DFT results

[GLLB-SC] MgHfF6 (No. 225) (remark: doubtful): hole effective mass mh* harmonically averaged over directions = 4.508 m_e
[PBEsol] Sr2CoZnO2Se2 (No. 156), -1.5% uniaxial deformation along [11-20] (remark: not the ground state): atomic volume = 19.5 A^3/atom
[SevenNet-0 (machine-learned potential)] Zn2Hg4TeSe5 (No. 8): Debye temperature derived from elastic moduli = 141.3 K
[rev-vdW-DF2] LaRh2Si2N (I4/mmm), +4.5% biaxial strain in the (100) plane, other dimensions held: DOS near EF (about ±0.2 eV) = 0.416 states/eV per atom
[GLLB-SC] GeSi2 (No. 164), at a pressure of 1 GPa: theoretical direct band gap = 1.758 eV
[HISS] TaNiSi (No. 216), +2% isotropic strain within the (001) plane: atomic volume = 14.9 A^3/atom
[vdW-DF3-opt2] In3BN4 (No. 215): theoretical E_gap = 0.00 eV
[HSE06] Cs3AgAuCl2Br3 (No. 107): hole effective mass mh* harmonically averaged over directions = 1.882 m_e
[PBEsol] Na2AuCoO4 (No. 8) (remark: doubtful: it relaxed to a cell whose proportions differ from the given one's by over 8%): incompressibility = 48 GPa
[r²SCAN+D3(BJ)] gray selenium, +1.5% uniaxial deformation along [1-100] (remark: doubtful: it relaxed to a cell whose proportions differ from the given one's by over 8%): strain energy per atom = 0.191 meV/atom, tension-positive uniaxial stress = 0.148 GPa
[SevenNet-l3i5 (machine-learned potential)] Zr6AgIn (No. 200): Voigt–Reuss–Hill shear modulus = 23.03 GPa, E_VRH = 63.82 GPa, elastic stiffness coefficient c11 = 147.9 GPa, elastic stiffness coefficient c12 = 65.21 GPa, elastic stiffness coefficient c44 = 15.24 GPa, Poisson's ratio (Voigt–Reuss–Hill average) = 0.385
[TM] Ga2AlP3 (No. 119): atomic volume = 20.1 A^3/atom
[DD-r²SCANH] PbGe2Te3 (No. 8), +2% isotropic strain within the (001) plane: theoretical direct band gap = 1.205 eV
[r2SCAN] HgZn4SeTe4 (R3m): hole effective mass mh* harmonically averaged over directions = 0.192 m_e
[r2SCAN] CuRh3 (I4/mmm), on the lattice of IrRh3: ρλ figure of merit for basal-plane transport = 5.513 10⁻¹⁶ Ω m², ρλ product along [001] = 11.12 10⁻¹⁶ Ω m²
[LDA] InGa6P7 (Imm2), +2.4% biaxial strain in the (001) plane: theoretical E_gap = 1.01 eV
[HSE06] Ba2AsTaO6 (Fm-3m): theoretical direct band gap = 3.360 eV, hole effective mass mh* harmonically averaged over directions = 0.321 m_e
[PBEsol+DMFT] W4MoC4 (I4/m), on the lattice of Ta4MoC4: largest local d moment surviving at long times in the paramagnet = 0.131 Bohr magnetons, maximum short-time (τ = 0) d-shell moment = 1.761 Bohr magnetons, quasiparticle mass enhancement 1/Z = 1.039
[PET-OMat-S (machine-learned potential)] CrCu5 (No. 65): Voigt–Reuss–Hill shear modulus = 49.18 GPa, E_VRH = 130.7 GPa, highest Gamma-point phonon wavenumber of the calculated cell = 255.9 cm-1, Poisson's ratio (Voigt–Reuss–Hill average) = 0.329, longitudinal wave speed cL in a polycrystal = 4.816 km s⁻¹, polycrystalline shear wave velocity = 2.430 km s⁻¹
[PBEsol] Ti2VAg (No. 131): frequency of the lowest Γ-point optical mode (negative values denote imaginary frequencies) = 116.1 cm-1
[r2SCAN] Os3As2 (No. 164): incompressibility = 240 GPa
[r²SCAN-L] Ta3Sn (No. 223), -1% uniaxial deformation along [111]: atomic volume = 18.7 A^3/atom; vs measured: unstrained Ta3Sn (Pm-3n): volume 18.36 Å³/atom (diffraction)
[r²SCAN+D3(BJ)] 3R-NbSe2 (R3m), -0.5% uniaxial strain along [11-20]: mean transverse normal strain = 0.102 %
[PET-OMAD-S (machine-learned potential)] Lu2YAlO6 (No. 148): incompressibility = 134 GPa
[PBEsol] TiV2Ir (No. 216): elastic stiffness coefficient c44 = 74.22 GPa, direction-averaged ωp = 5.018 eV, product of resistivity and electron mean free path, averaged over directions = 10.07 10⁻¹⁶ Ω m², Poisson's ratio (Voigt–Reuss–Hill average) = 0.331, longitudinal wave speed cL in a polycrystal = 5.790 km s⁻¹, polycrystalline shear wave velocity = 2.913 km s⁻¹
[PBEsol] Ir2RhAg (No. 25): frequency of the lowest Γ-point optical mode (negative values denote imaginary frequencies) = 109.1 cm-1, electron-phonon mass enhancement parameter λ = 0.320, mean free path of electrons at 300 K = 6.274 nm
[r²SCANh] AgRhS2 (No. 164): theoretical direct band gap = 1.204 eV
[TM] ScHf4 (No. 87): atomic volume = 22.1 A^3/atom
[HSE06] Cr2MoRh6Pt3 (No. 12): theoretical E_gap = 0.00 eV
[PBEsol] BaSeBr (No. 71): frequency of the lowest Γ-point optical mode (negative values denote imaginary frequencies) = 43.36 cm-1, mean electronic dielectric constant ε∞ = 4.060, mean long-wavelength refractive index = 2.015
[PBEsol] Mg2ZnIn2Se6 (No. 1): CBM effective mass = 0.13 m_e
[r2SCAN] LaAl4AgS8 (No. 160): formation enthalpy = -1.34 eV/atom